Computed values

* rocksalt magnesium oxide: GGA-PBEsol elastic tensor component C44 144.2 GPa, Voigt-Reuss-Hill Poisson ratio ν_VRH 0.186, longitudinal sound velocity vl (polycrystalline) 9.527 km/s, shear sound speed (polycrystalline) 5.915 km/s, Debye temperature from elastic constants 920.8 K [lab value: C44 = 148 GPa (single crystal, 293 K, ultrasonic), Poisson's ratio = 0.175 (cubic, polycrystal, 293 K), longitudinal speed of sound = 9.67 km/s (rock salt, 300 K, Hill average of single-crystal constants, ultrasonic pulse), transverse speed of sound = 6.05 km/s (Voigt-Reuss-Hill average of measured elastic constants), Debye temperature = 946 K (periclase, single crystal)]
* Hf2NbCN2 in I4mm: PET-OMAD-S (machine-learned potential) elastic tensor component C44 121.0 GPa, Voigt-Reuss-Hill Poisson ratio ν_VRH 0.249, longitudinal sound velocity vl (polycrystalline) 6.279 km/s, shear sound speed (polycrystalline) 3.632 km/s, Debye temperature from elastic constants 534.0 K
* TaNbSi in P3m1: MACE-MPA-0 (machine-learned potential) elastic tensor component C44 44.00 GPa, Voigt-Reuss-Hill Poisson ratio ν_VRH 0.416, longitudinal sound velocity vl (polycrystalline) 4.369 km/s, shear sound speed (polycrystalline) 1.659 km/s, Debye temperature from elastic constants 217.0 K
* Ti2VCN2 in P3m1: PET-MAD-S 1.6 (machine-learned potential) elastic tensor component C44 186.1 GPa, Voigt-Reuss-Hill Poisson ratio ν_VRH 0.253, longitudinal sound velocity vl (polycrystalline) 9.213 km/s, shear sound speed (polycrystalline) 5.298 km/s, Debye temperature from elastic constants 829.5 K
* TiTa2Ru3 in P4/mmm: PET-OMAD-S (machine-learned potential) elastic tensor component C44 87.93 GPa, Voigt-Reuss-Hill Poisson ratio ν_VRH 0.362, longitudinal sound velocity vl (polycrystalline) 5.065 km/s, shear sound speed (polycrystalline) 2.356 km/s, Debye temperature from elastic constants 320.3 K
* AgZnPS4 in I-4: PET-OMat-S+D3(BJ) (machine-learned potential) elastic tensor component C44 19.64 GPa, Voigt-Reuss-Hill Poisson ratio ν_VRH 0.341, longitudinal sound velocity vl (polycrystalline) 3.973 km/s, shear sound speed (polycrystalline) 1.952 km/s, Debye temperature from elastic constants 234.9 K
* IrNi in P-3m1: PET-OMat-S (machine-learned potential) elastic tensor component C44 78.85 GPa, Voigt-Reuss-Hill Poisson ratio ν_VRH 0.316, longitudinal sound velocity vl (polycrystalline) 5.003 km/s, shear sound speed (polycrystalline) 2.597 km/s, Debye temperature from elastic constants 368.1 K
* YScN2 in P3m1: PET-OMAD-S (machine-learned potential) elastic tensor component C44 106.0 GPa, Voigt-Reuss-Hill Poisson ratio ν_VRH 0.330, longitudinal sound velocity vl (polycrystalline) 6.863 km/s, shear sound speed (polycrystalline) 3.457 km/s, Debye temperature from elastic constants 467.3 K
* GaInN2 in I-42d: PET-OMAD-S (machine-learned potential) elastic tensor component C44 102.7 GPa, Voigt-Reuss-Hill Poisson ratio ν_VRH 0.296, empirical-model Hv 10.90 GPa, longitudinal sound velocity vl (polycrystalline) 6.124 km/s, shear sound speed (polycrystalline) 3.298 km/s, Debye temperature from elastic constants 462.6 K
* rocksalt rubidium bromide in Fm-3m: GGA-PBE elastic tensor component C44 4.19 GPa, Voigt-Reuss-Hill Poisson ratio ν_VRH 0.274, longitudinal sound velocity vl (polycrystalline) 2.530 km/s, shear sound speed (polycrystalline) 1.413 km/s, Debye temperature from elastic constants 133.5 K [lab value: C44 = 4.085 GPa (4.2 K), Poisson's ratio = 0.296 (298 K, adiabatic, Hill average of single-crystal elastic constants, ultrasonic), longitudinal speed of sound = 2.587 km/s (NaCl structure, polycrystal, derived from elastic constants and density, VRH average), transverse speed of sound = 1.4 km/s (at 298 K), Debye temperature = 131 K (calorimetric, low-temperature limit)]
* Cd2STe in P-4m2: PET-OMAD-S (machine-learned potential) elastic tensor component C44 18.77 GPa, Voigt-Reuss-Hill Poisson ratio ν_VRH 0.363, longitudinal sound velocity vl (polycrystalline) 3.518 km/s, shear sound speed (polycrystalline) 1.631 km/s, Debye temperature from elastic constants 177.6 K
* ordered Si0.5Ge0.25Sn0.25 in P-4m2: GGA-PBEsol elastic tensor component C44 55.57 GPa, Voigt-Reuss-Hill Poisson ratio ν_VRH 0.231, empirical-model Hv 6.864 GPa, longitudinal sound velocity vl (polycrystalline) 5.515 km/s, shear sound speed (polycrystalline) 3.261 km/s, Debye temperature from elastic constants 372.7 K